Within PET-MAD-S 1.6+D3(BJ) (machine-learned potential), monoclinic Zn<sub>2</sub>CdMgSe<sub>4</sub> [Pm, monoclinic] (remark: without LO-TO splitting) is found to have an ω<sub>max</sub>(Γ) of 304 cm^-1.
cubic Co<sub>2</sub>Ta [Fd-3m, cubic] was studied in DFT-LDA, where its density of states at the Fermi level equals 1.736 states/eV per atom and its maximum spin magnetic moment on a single atom equals 0.026 Bohr magnetons.
monoclinic Ti<sub>2</sub>NiAgF<sub>11</sub> [C2/m, monoclinic] was studied in PBE+U, where its volume equals 13.5 Å^3/atom.
AgCuO [Cmcm] was studied in PET-OMat-S (machine-learned potential), where its volume equals 14.1 Å^3/atom.
Within DFT (PBEsol), Au3Si [Fm-3m] is found to have a density of states N(E) averaged over approximately E<sub>F</sub> ± 0.2 eV of 0.183 states/eV per atom and an average Fermi velocity of 11.55 10⁵ m/s.
tetragonal Cr<sub>2</sub>SrBa<sub>2</sub>O<sub>7</sub> [I4/mmm, tetragonal] was studied in r2SCAN meta-GGA, where its net magnetic moment μ equals 0.33 μB/atom.
SnGe15 [P3m1] was studied in r2SCAN meta-GGA, where its volume equals 23.6 Å^3/atom.
orthorhombic digold trioxide [Fdd2, orthorhombic] (+0.8% strain applied along the [001] axis) was studied in DFT (PBEsol), where its largest Au–ligand distance in the first coordination shell equals 2.063 angstrom and its mean ε<sub>trans</sub> equals -0.214 %.
A 2D sheet of WNb<sub>3</sub>S<sub>4</sub>Se<sub>4</sub> (in-plane uniaxial ε = +3%, ⊥ shortest lattice translation, other dimensions kept constant) was studied in DFT (PBE) (remark: doubtful), where its electron work function equals 5.53 eV.
orthorhombic SiGe [Pnma, orthorhombic] was studied in DFT (PBE), where its volume equals 22.0 Å^3/atom.
SnSi4C5 [P3m1] (+0.75% biaxial strain in the (0001) plane) was studied in DFT (PBEsol), where its strain perpendicular to the (0001) plane equals -0.188 %.
Within r2SCAN meta-GGA, rhombohedral Al<sub>2</sub>B<sub>3</sub>As<sub>5</sub> [R3m, rhombohedral] is found to have an electron effective mass m* of 0.36 m₀.
Within SevenNet-l3i5 (machine-learned potential), rhombohedral copper indium oxide [R3m, rhombohedral] is found to have a volume of 14.3 Å^3/atom. Experiment gives CuInO2 (R-3m) a volume of 13.60 Å³/atom (diffraction).
Within DFT (PBE), hexagonal IrRu [P-6m2, hexagonal] (-1.2% (0001) biaxial strain) (remark: doubtful) is found to have a strain energy E<sub>s</sub> of 8.525 meV per atom.
Within PBE0@PBE, trigonal Zn<sub>3</sub>HgS<sub>4</sub> [P3m1, trigonal] (+2% (10-10) biaxial strain) is found to have a calculated electronic band gap of 2.45 eV.
Within SevenNet-l3i5 (machine-learned potential), tetragonal selenium(IV) oxide [P4<sub>1</sub>2<sub>1</sub>2, tetragonal] is found to have a highest Γ-point phonon frequency of the simulation cell of 885.7 cm^-1.